Computed values

BC8 Si
functional: hybrid DFT (HSE06)
calculated bandgap energy: 0.00 eV
expt.: band gap = 0.03 eV (BC8, direct)

SrY2H6 in P-3m1
functional: DFT (r2SCAN)
calculated bandgap energy: 0.00 eV

Co3F8 in Cmmm
functional: r²SCAN+U
total magnetic moment per atom: 0.45 μB per atom

Pb2InBr5 in I4/mcm
functional: DD-RSH-CAM with spin-orbit coupling
calculated bandgap energy: 3.13 eV

CdAl4TcS8 in R3m
functional: r²SCAN+rVV10
V/N: 18.5 Å3/atom

Zr2TiVO8 in I-42m
functional: DFT (r2SCAN)
V/N: 10.5 Å3/atom

RbNaS in P4/nmm
functional: DFT (PBE)
total magnetic moment per atom: 0.00 μB per atom

BaInSn in P63/mmc
functional: DFT (r2SCAN)
shear elastic modulus: 22 GPa
elastic modulus (E): 54 GPa

Mg5Ni2Co3O9 in Pmm2
functional: DFT (r2SCAN)
maximum magnetic moment on an individual atom: 2.25 μ_B
magnetisation μ0M: 0.00 T
magnitude of the spin polarisation of the Fermi-level density of states: 0.0 %

ScFe2Si2 in Pbcm
functional: DFT (PBE)
V/N: 13.2 Å3/atom
expt.: volume = 13.44 Å³/atom (diffraction)

BaRu2Si2 in I4/mmm
functional: DFT (r2SCAN)
density: 6.35 g/cm³
cohesive energy: 5.48 eV atom⁻¹
N(EF): 0.33 per eV per atom

Rb3(SeO4)2 in C2/m
functional: DFT (r2SCAN)
calculated bandgap energy: 0.11 eV

IrBS3 in R-3
functional: DFT (r2SCAN)
density: 5.97 g/cm³
cohesive energy: 4.89 eV atom⁻¹

K3CuGe4 in P-4m2
functional: DFT (PBE)
total magnetic moment per atom: 0.00 μB per atom

FeAl2O3(AsO4) in Cm
functional: r²SCAN+U
total magnetic moment per atom: 0.00 μB per atom

Nb3Tl in Pm-3n
functional: DFT (r2SCAN)
enthalpy of formation: 0.14 eV atom⁻¹

BaBeSiO4 in Cm
functional: DFT (r2SCAN)
V/N: 13.7 Å3/atom

NiSnO3 in R-3
functional: DFT (r2SCAN)
total magnetic moment per atom: 0.00 μB per atom

CaCuGe in P63/mmc, spin-restricted
functional: DFT (r2SCAN)
V/N: 20.6 Å3/atom
expt.: CaCuGe (Pna21): volume = 19.46 Å³/atom (diffraction)

LiCrTi2O6 in I41/amd
functional: DFT (r2SCAN)
total magnetic moment per atom: 0.00 μB per atom

Y2Cu2O5 in C2/c
functional: DFT (r2SCAN)
V/N: 13.7 Å3/atom
expt.: Y2Cu2O5 (Pna21): volume = 13.14 Å³/atom (diffraction)

MnNbI5 in Ama2
functional: r²SCAN+U
maximum magnetic moment on an individual atom: 4.49 μ_B
magnetisation μ0M: 0.00 T
energy of the lowest non-ferromagnetic order relative to the ferromagnetic state: -47 meV per magnetic atom

PdTeBr in P21/m
functional: r²SCAN+rVV10
enthalpy of formation: -0.37 eV atom⁻¹

K2Mn4GeTe3 in Amm2
functional: r²SCAN+rVV10
V/N: 27.4 Å3/atom